How well do first-principles methods describe K2SrVB5O12 (P21)?

Volume: expt.: 12.98 Å³/atom (296 K, diffraction) | calculated: r²SCAN 13.06 Å³/atom